Crystal & Symmetry & Method & Result & experiment \\
\hline
thallium indium telluride (TlInTe$_5$) & C2 & PBE+D3(BJ) & total energy minus that of the I-4 configuration in which 100% of pairs are unlike -0.828 meV/atom & - \\
Rb2S3 & Cmc21 & DFT-PBE & unit-cell parameter a 7.564 angstrom; lattice constant b 10.70 angstrom; c-axis length 7.940 angstrom; calculated density 2.762 g/cc; mean nearest-neighbour distance 2.591 angstrom; shortest bond length from Rb to its first coordination sphere 3.276 angstrom & a = 7.513, b = 10.375, c = 7.769 Å (diffraction, on the paper's own axes), density 2.68 g/cm³ \\